24R-carborundum in #160, -3% biaxial strain in the (0001) plane / GGA-PBEsol / out-of-plane strain normal to (0001) 0.678 %
Bi4O4TeSe in #65 / GGA-PBEsol (remark: doubtful: the gap is so narrow that the bands may be crossed or inverted) / calculated band gap 0.1 eV
BaSrHfNbO6 in #47 / vdW-DF2 / volume per atom 15 Å^3/atom
Cs2AuMnF6 in Fm-3m / r2SCAN meta-GGA / magnetic moment per atom 0.4 μ_B/atom
ordered Si0.5Ge0.25Sn0.25 in #25, +3% shear strain between [100] and [001] / GGA-PBEsol / min. optical phonon freq. at Γ (imag. as negative) 72.75 cm⁻¹
indium(II) telluride, two-dimensional (2D) nanosheet, +2% biaxial strain in its plane / GGA-PBE / E_vac − E_CBM 4.3 eV
Cu6In3Al2GaO12 in #162, +2% biaxial strain in the (0001) plane / GGA-PBE (remark: doubtful) / out-of-plane strain normal to (0001) -0.953 %
Ti2Si3C5 in #160, +2.4% biaxial strain in the (0001) plane, other dimensions held / rSCAN / hole effective mass m_h* harmonically averaged over directions 2.113 mₑ
Cd4TeS3 in P-43m, +0.8% uniaxial strain along [111] / Stillinger-Weber (force field) / volume per atom 27 Å^3/atom
PbZn2PSb in P4mm / PW91 / electronic density of states near the Fermi level (within about 0.2 eV) 0.377 states/eV per atom
InAlN2 in P3m1, P3m1 order with 25% unlike pairs / GGA-PBE / unit-cell edge length a 3.344 Å / cell length c 10.96 Å / D_calc 5.314 g/cc / ⟨d_NN⟩ 1.986 Å
MnRuAs in #189, at 4.5 GPa / GGA-PBEsol / volume per atom 14 Å^3/atom; vs experiment: MnRuAs (P-62m) at ambient pressure: volume = 14.76 Å³/atom (diffraction)